Simulation summary

Q: What does DFT (r2SCAN) give for hexagonal intermetallic TiPdIn [P63/mmc]?
A: The nearest neighbours (Pd–In) is 2.67 Å and the nearest neighbours (Ti–Ti) is 2.82 Å.

Task: estimate the DFT (r2SCAN) result for trigonal barium magnesium iridium oxide (Ba3MgIr2O9) [P-3m1].
Answer: plasma frequency 1.79 eV, rms Fermi velocity 3.07 ×10⁵ m/s, resistivity times mean free path 47.4 ×10⁻¹⁶ Ω m², lowest plasma frequency 0.12 eV, highest plasma frequency 2.19 eV and resistivity times mean free path along best axis 31.7 ×10⁻¹⁶ Ω m²

Task: estimate the DFT (r2SCAN) result for V8Zn [I4/mmm].
Answer: log moment slope with log volume 12.7 and hydrostatic bulk modulus 132 GPa

Q: What does r2SCAN+U+rVV10 give for trigonal Mn2I3Br [P3m1]?
A: The electron mass (in the ab plane) is 0.83 m_e.

Q: What does r2SCAN+U give for monoclinic lanthanum manganese fluoride (LaMnF7) [P21/c]?
A: The hole mass (at 4° from the normal to the ab plane) is 40 m_e and the hole mass (along b) is 46 m_e.

Q: What does hybrid DFT (HSE06) give for Pb2CdS3 [Imm2]?
A: The calculated band gap is 0.99 eV.

Task: estimate the r2SCAN+rVV10 result for monoclinic C10H6Cd2Cl4CuN4O4 [C2/c].
Answer: energy above hull 202 meV/atom, cohesive energy 4.80 eV/atom and density 2.53 g/cm³

Task: estimate the DFT (r2SCAN) result for monoclinic intermetallic La2NiAuZn [P21/m].
Answer: mean Bader charge (La) 1.32 e, mean Bader charge (Ni) -0.98 e, mean Bader charge (Au) -1.50 e and mean Bader charge (Zn) -0.16 e

Q: What does DFT (r2SCAN) give for tetragonal intermetallic La2IrPd3Sn4 [P-4m2]?
A: The mean Bader basin volume (La) is 23.2 Å³, the mean Bader basin volume (Ir) is 25.1 Å³, the mean Bader basin volume (Pd) is 22.4 Å³ and the mean Bader basin volume (Sn) is 21.7 Å³.

Task: estimate the DFT (r2SCAN) result for CrB-type SrGe [Cmcm].
Answer: colour CIELAB (L*) 71, colour CIELAB (a*) -6, colour CIELAB (b*) 0.00 and colour CIELAB (C*) 6

Task: estimate the DFT (r2SCAN) result for L12 Ni3Sn [Pm-3m].
Answer: absorption of a small sphere in water (400 to 700 nm) 22 μm²/μm³ and absorption of a small sphere in water (700 to 1350 nm) 2.7 μm²/μm³

Task: estimate the hybrid DFT (HSE06) result for triclinic C17H15BrO3S [P-1].
Answer: calculated band gap 4.15 eV

Task: estimate the DFT (r2SCAN) result for cubic intermetallic TaRu2Be [Fm-3m].
Answer: interband ε2 (0.5 eV) 78, interband ε2 (0.75 eV) 19, interband ε2 (1 eV) 4.5, interband ε2 (1.25 eV) 4.3, interband ε2 (1.5 eV) 11 and interband ε2 (2 eV) 19

Task: estimate the hybrid DFT (HSE06) result for tetragonal Sr2ZnMoO6.
Answer: calculated least direct gap 3.79 eV and calculated band gap with spin-orbit coupling 3.64 eV
When it is measured, the band gap is 2.7 eV (powder, diffuse reflectance).

Q: What does DFT (r2SCAN) give for cubic yttrium palladium boride (YPd12B4) [Im-3]?
A: The states at the Fermi level per eV per atom of its element (Y 4d) is 0.14, the states at the Fermi level per eV per atom of its element (Pd 4d) is 0.12 and the states at the Fermi level per eV per atom of its element (B 2p) is 0.14.

Task: estimate the DFT (r2SCAN) result for LaPdPt [Imma].
Answer: states at Fermi level with spin-orbit coupling 0.41 per eV per atom

Q: What does hybrid DFT (HSE06) give for SrSn(SO4)2 [P-3]?
A: The calculated band gap is 4.88 eV.

Q: What does DFT (r2SCAN) give for orthorhombic plutonium tantalum oxide (PuTa3O10) [Fddd]?
A: The nearest neighbours (Pu–O) is 1.82 Å and the nearest neighbours (Ta–O) is 1.83 Å.

Q: What does DFT (r2SCAN) give for rhombohedral intermetallic Sc3Rh4 [R-3] (remark: metallic, and in good metals electrons carry most of the heat)?
A: The bulk over shear modulus is 3.69, the longitudinal sound speed is 5.16 km/s, the transverse sound speed is 2.30 km/s, the mean sound speed is 2.60 km/s, the Debye temperature is 306 K and the minimum lattice thermal conductivity is 0.85 W/(m K).

Q: What does r2SCAN+rVV10 give for orthorhombic C6H8MnO4S2 [P21212]?
A: The bulk modulus is 24 GPa.

Q: What does DFT (r2SCAN) give for orthorhombic thulium platinum germanide (TmPtGe2) [Immm]?
A: The reflectance (450 nm) is 48 %, the reflectance (550 nm) is 48 %, the reflectance (633 nm) is 49 % and the reflectance (650 nm) is 50 %.

Q: What does r2SCAN+rVV10 shifted to the HSE06 gap give for orthorhombic osmium bromide (OsBr4) [Pbca]?
A: The refractive index at 589 nm (along a) is 1.76, the refractive index at 589 nm (along b) is 2.81 and the refractive index at 589 nm (along c) is 2.78.

Q: What does hybrid DFT (HSE06) give for tetragonal barium hafnium zirconium nitride (Ba2HfZrN4) [P4mm]?
A: The calculated band gap is 2.18 eV.

Q: What does hybrid DFT (HSE06) give for orthorhombic francium copper sulfide (FrCuS) [Cmcm]?
A: The calculated band gap is 2.60 eV.